Cr<sub>2</sub>Cu<sub>2</sub>SbS<sub>6</sub> in C2/m, monoclinic by HSE06 => calculated band-gap energy 0.58 eV
SrCa<sub>2</sub>Zn<sub>3</sub> in P4/mmm, tetragonal by r2SCAN => calculated band-gap energy 0.00 eV
RuBiSb in P21/c by AM05 => calculated band-gap energy 0.00 eV
Ir<sub>3</sub>Rh<sub>3</sub>Al<sub>8</sub> in Pm, monoclinic by PBEsol => calculated band-gap energy 0.00 eV
(100) Ga<sub>3</sub>N<sub>2</sub>P surface in C2, monoclinic, thickness t = 15.2 Å by WC => calculated band-gap energy 1.15 eV
(110) Y<sub>2</sub>IrNi surface in Fm-3m, cubic, thickness t = 9.5 Å by HSE06 => calculated band-gap energy 0.00 eV
(110) K<sub>2</sub>NaZnF<sub>6</sub> surface in Fm-3m, cubic, thickness t = 11.7 Å by r2SCAN => calculated band-gap energy 0.00 eV
(100) GeTe surface in P4/m, tetragonal, thickness t = 11.1 Å by r2SCAN => calculated band-gap energy 0.52 eV; vs experiment: bulk GeTe (R3m): optical gap 0.8 eV (crystalline, approximate absorption edge, probably Burstein-shifted above the true gap)
(11-20) Ag<sub>2</sub>Al<sub>7</sub> surface in P-31m, trigonal, thickness t = 5.1 Å by r2SCAN => calculated band-gap energy 0.00 eV
Ti<sub>3</sub>Co<sub>3</sub>RuAl in C222<sub>1</sub>, orthorhombic by r2SCAN => calculated band-gap energy 0.00 eV
(010) AgSbTe<sub>2</sub> surface in C2/m, monoclinic, thickness t = 8.6 Å by HSE06 => calculated band-gap energy 0.48 eV; vs experiment: bulk AgSbTe2 (alloy, Fm-3m): optical gap 0.38 eV (295 K, infrared diffuse reflectance onset)
(110) Ti<sub>4</sub>Co<sub>5</sub>Ag surface in P4/mmm, tetragonal, thickness t = 8.4 Å by HSE06 => calculated band-gap energy 0.00 eV
(11-20) BaSrIrGa surface in R3m, rhombohedral, thickness t = 4.3 Å by HSEsol+SOC => calculated band-gap energy 0.00 eV
(110) Nb<sub>3</sub>Au surface in P4/mmm, tetragonal, thickness t = 9.5 Å by r2SCAN+SOC => calculated band-gap energy 0.00 eV; vs experiment: bulk Nb3Au (A15, Pm-3n): band gap 0 eV (a metal, no gap)
CdGePAs in I2<sub>1</sub>2<sub>1</sub>2<sub>1</sub>, orthorhombic by SCAN => calculated band-gap energy 0.52 eV
(101) Zr<sub>2</sub>Ni<sub>2</sub>Au surface in P4/mbm, tetragonal, thickness t = 10.4 Å by HSE12s => calculated band-gap energy 0.00 eV
Sr2LaMg3Pd6Hg3 in F222 by r2SCAN => calculated band-gap energy 0.00 eV
RuNbO<sub>4</sub> in P-42<sub>1</sub>m, tetragonal by HISS => calculated band-gap energy 0.00 eV
(010) HgGeSe surface in P2<sub>1</sub>/m, monoclinic, thickness t = 9.9 Å by TASK => calculated band-gap energy 1.07 eV
Ti<sub>2</sub>NbCo in Cmmm, orthorhombic by HSE06 => calculated band-gap energy 0.00 eV
HfFe<sub>4</sub>Ge<sub>6</sub> in I-42m, tetragonal by HSE06 => calculated band-gap energy 0.72 eV
LiAg<sub>3</sub>Ru<sub>2</sub>O<sub>6</sub> in C2/m, monoclinic by BEEF-vdW => calculated band-gap energy 0.00 eV; vs experiment: band gap 0.1 eV (powder, optical conductivity)
(110) Ti<sub>8</sub>C<sub>3</sub>N<sub>2</sub> surface in C2/m, monoclinic, thickness t = 15.4 Å by r2SCAN+D3(BJ)-ATM => calculated band-gap energy 0.00 eV
Pd2Te3 in R-3m, (11-20) surface, 4.0 Å film by HSE06 => calculated band-gap energy 0.00 eV